{"formula": "LaSbS₂Br₂", "sg": "P2₁/c, No. 14", "xc": "HSEsol", "mean atomic volume [Å3/atom]": 27.9, "experiment": "volume 28.48 Å³/atom (diffraction)"}
{"formula": "hafnium tin carbide MAX phase", "xc": "DFT-HSE06", "cell parameter a [Å]": 3.316, "cell length c [Å]": 14.546, "experiment": "a = 3.32, c = 14.39 Å (211 MAX phase)"}